Computed values

* C15Cl8Mo4N3O4 in Amm2: r²SCAN, for the best-conducting or the mean polarisation lowest plasmon energy ħω_p (highest-conductivity or averaged polarization) 2.71 eV
* AlNZr2 (10-10) surface in P63/mmc: r2SCAN work function 3.65 eV
* GaMo3O8Rh in Cc: r²SCAN+U modulus of elasticity in shear 57 GPa, modulus of elasticity 148 GPa
* CsFeAlH6 in C2/m: r²SCAN+rVV10 mean atomic volume 13.9 Å^3/atom
* L12 FePd3 in Pm-3m: r2SCAN computed E_gap 0.00 eV [experimental value: band gap = 0 eV (a metal, no gap)]
* CMgN2 in I-42d: HSE06 computed E_gap 5.18 eV
* S2Ti in P63/mmc: HSE06+D3 formation energy -1.30 eV/atom [experimental value: S2Ti (P-3m1): formation enthalpy = -407.1 kJ/mol, or -1.4064 eV/atom (298 K)]
* Cd8SeTe7 in F-43m: r²SCAN+rVV10 formation energy -0.54 eV/atom
* In2Ga2AsP3 in C2: ensemble Monte Carlo (on r²SCAN's valleys corrected by HSE06) electron ⟨v⟩ over the first 50 nm travelled at F = 100 kV/cm 4.68 10⁷ cm/s, electron v_d (100 kV/cm) 0.87 10⁷ cm/s
* As2Ba4Pd in R-3m: r²SCAN+rVV10 modulus of elasticity in shear 12 GPa, modulus of elasticity 33 GPa
* Ca5Al6O14 in Cmc21: r2SCAN mean atomic volume 12.7 Å^3/atom [experimental value: volume = 12.70 Å³/atom (diffraction)]
* C6Ca2Li5Mg5P6 in P3m1: r2SCAN mean atomic volume 16.6 Å^3/atom
* O13Ti5W in P-1: HSE06 static relative permittivity 133.8
* BiO6Sn2 in P42/mnm: r²SCAN+rVV10, from the Fermi surface mean plasma frequency 2.19 eV
* CuHfTe3Tl in Pnma: perturbation theory (r²SCAN) high-frequency dielectric constant used as input to AMSET 13.1
* Cd2O6SnTi (001) surface in P21/c: r2SCAN surface energy 1.19 J/m²
* LuSTe2 in Cmcm: r²SCAN+rVV10 mean atomic volume 26.0 Å^3/atom
* INa (11-20) surface in P63/mmc: r2SCAN surface energy 0.12 J/m²
* AuNi4Sb4SnY5 in I-4: r2SCAN formation energy -0.94 eV/atom
* Zr4TiSi3 in I4/mcm: r2SCAN (remark: the magnetic order is undecided) magnetic moment per atom 0.31 Bohr magnetons per atom
* KV3Si2O9 in P63/mmc, temperature: 300: Boltzmann equation in r²SCAN+U (remark: without scattering by spins) r2SCAN+U BTE lattice thermal conductivity κ_lat at 300 K, averaged over x, y and z 8.95 W/m-K, lattice thermal conductivity along the least conductive direction at 300 K (r2SCAN+U) 7.55 W/m-K, ratio of the largest to the smallest principal lattice thermal conductivity at 300 K in r2SCAN with a Hubbard U correction 1.3
* Be2GeSiN4 in I-4, temperature: 300, grain: 1000: HSE06 HSE06 BTE lattice thermal conductivity κ_L in the best-conducting direction at 300 K 113.29 W/m-K, isotopically pure mean κ_L at 300 K (HSE06, BTE) 117.54 W/m-K, relative weight of the four-phonon channel in the scattering of phonons that carry heat, from HSE06-based Boltzmann transport at 300 K 1.3 %, κ-weighted median phonon MFP (HSE06, BTE, 300 K) 261.8 nm, HSE06 lattice thermal conductivity in the a direction at 300 K from the phonon BTE 94.34 W/m-K, κ_ph,b (300 K, HSE06 BTE) 94.34 W/m-K
* Co5In11 in P2/m: r2SCAN energy above the lowest-energy combination of other phases 42 meV atom⁻¹, electronic density of states at the Fermi level N(E_F) 0.12 per eV per atom
* ScHf3S6 in C2/m, (10-1) surface: r²SCAN+rVV10 surface energy 0.78 J/m²